Hf2PtNiGe2 (space group P-4m2, no. 115), (001) plane strained biaxially by +1%
functional: PET-MAD-S 1.6 (machine-learned potential)
remark: without LO-TO splitting
maximum zone-center phonon frequency (no LO-TO splitting): 236 cm^-1

Cd5SSe2Te2 (space group Imm2, no. 44)
functional: Stillinger-Weber (force field)
remark: without LO-TO splitting
maximum zone-center phonon frequency (no LO-TO splitting): 361 cm^-1

B1 scandium(III) nitride, shear strain of +2.25% between the [001] and [110] directions
functional: LAK
remark: without LO-TO splitting
maximum zone-center phonon frequency (no LO-TO splitting): 331 cm^-1
measured: ScN (Fm-3m): highest zone-centre phonon 340.7 cm⁻¹ (film, spectroscopic ellipsometry)

Ta3VS10 (space group Pm, no. 6)
functional: PBEsol
remark: without LO-TO splitting
maximum zone-center phonon frequency (no LO-TO splitting): 607 cm^-1

wurtzite SiGe, (11-20) plane strained biaxially by -2.4%
functional: PBEsol
remark: without LO-TO splitting
maximum zone-center phonon frequency (no LO-TO splitting): 426 cm^-1
measured: Si0.5Ge0.5 (diamond-type random alloy, Fd-3m): highest zone-centre phonon 490 cm⁻¹ (film, 300 K, Raman scattering)

WMoTe4, freestanding sheet
functional: Stillinger-Weber (force field)
remark: without LO-TO splitting
maximum zone-center phonon frequency (no LO-TO splitting): 315 cm^-1

HgMg2Se3 (space group P-3m1, no. 164), lattice parameters set to PbMg2Se3 values
functional: RPBE
remark: without LO-TO splitting
maximum zone-center phonon frequency (no LO-TO splitting): 278 cm^-1

TiWCO (space group R3m, no. 160)
functional: PET-MAD-S 1.6 (machine-learned potential)
remark: without LO-TO splitting
maximum zone-center phonon frequency (no LO-TO splitting): 688 cm^-1

CdZn2S2Se (space group P3m1, no. 156), lattice parameters set to MgZn2S2Se values
functional: PBEsol
remark: without LO-TO splitting
maximum zone-center phonon frequency (no LO-TO splitting): 348 cm^-1

osmium (space group P63/mmc, no. 194)
functional: PBEsol
remark: without LO-TO splitting
maximum zone-center phonon frequency (no LO-TO splitting): 223 cm^-1

MoReC2Te2 (space group P2/m, no. 10)
functional: SevenNet-l3i5 (machine-learned potential)
remark: doubtful: it relaxed to a cell whose proportions differ from the given one's by over 8%; without LO-TO splitting
maximum zone-center phonon frequency (no LO-TO splitting): 857 cm^-1

wurtzite carborundum, (0001) plane strained biaxially by -1.5%
functional: non-SCC DFTB (tight binding)
remark: without LO-TO splitting
maximum zone-center phonon frequency (no LO-TO splitting): 881 cm^-1
measured: unstrained SiC (3-layer polytype, F-43m): highest zone-centre phonon 795 cm⁻¹ (Raman)